- magnesium cadmium sulfide Mg4CdS5 in R3m, No. 160: PBEsol minimum optical phonon frequency ω_min at the Γ point (imaginary modes negative) 34.97 cm-1, mean high-frequency relative permittivity 4.479, mean κ_lat (T = 300 K) 10.76 W/(m·K), lattice thermal conductivity κ_⊥ (normal to c) at 300 K 14.24 W/(m·K), κ_l,avg (300 K, no isotope scattering) 11.15 W/(m·K), polarization-averaged long-wavelength refractive index 2.116
- spinel trigermanium tetranitride, +2% strain applied along the [001] axis: LDA minimum optical phonon frequency ω_min at the Γ point (imaginary modes negative) 150.2 cm-1
- chalcopyrite copper aluminium disulphide, +3% strain applied along the [001] axis: mBEEF average volume per atom 19 A^3/atom [measured: unstrained CuAlS2 (I-42d): volume 18.38 Å³/atom (diffraction)]
- SbTe5 in P2/m, No. 10: PET-OMAD-S (machine-learned potential) Voigt–Reuss–Hill shear modulus 10.22 GPa, Young's modulus E in the Hill approximation 28.43 GPa, polycrystalline Poisson's ratio ν (Hill average) 0.390, polycrystalline longitudinal sound velocity 2.905 km s⁻¹, transverse wave speed c_T in a polycrystalline solid 1.232 km s⁻¹, θ_D from the mean sound velocity 131.7 K
- Fe5Al4Si in P4/mmm, +3% biaxial strain in the (110) plane: optB86b-vdW magnetization M 0.3 Bohr magnetons per atom
- intermetallic Nb5Ni in P4/mmm, No. 123: r2SCAN ρ_calc 8.635 g/cc, mean nearest-neighbour distance 2.775 Å, lattice parameter along the a axis 3.280 Å, cell parameter along the c axis 9.351 Å, mean bond length between the Ni site and its 8 nearest neighbours 2.722 Å
- intermetallic LaGaAl3 in I4mm, No. 107: PBEsol+D3(BJ) theoretical energy gap 0.0 eV
- intermetallic La2ScCu in P4mm, No. 99: PBEsol average volume per atom 25 A^3/atom
- BaCN2 in R-3m: LDA average volume per atom 19 A^3/atom
- zinc tin antimonide Zn4SnSb in P4/mmm, No. 123: HSE06 theoretical energy gap 0.0 eV
- magnesium cadmium zinc telluride MgCd2Zn3Te6 in P3m1, No. 156: PBEsol (remark: without LO-TO splitting) highest Γ-point phonon frequency 277 cm-1
- lanthanum copper nickel germanide LaCuNiGe2 in I-4m2, No. 119: HSE06 theoretical energy gap 0.0 eV
- MgCd5Te6 in Pm: r2SCAN average volume per atom 35 A^3/atom
- TlHSe in I4mm, No. 107: LDA theoretical minimum direct band gap 1.071 eV
- intermetallic Li2PdCu9 in P-3m1, No. 164: PET-OMat-S (machine-learned potential) formation energy -0.1 eV/atom
- V2FePd5 in I4/mmm: BEEF-vdW magnetization M 0.5 Bohr magnetons per atom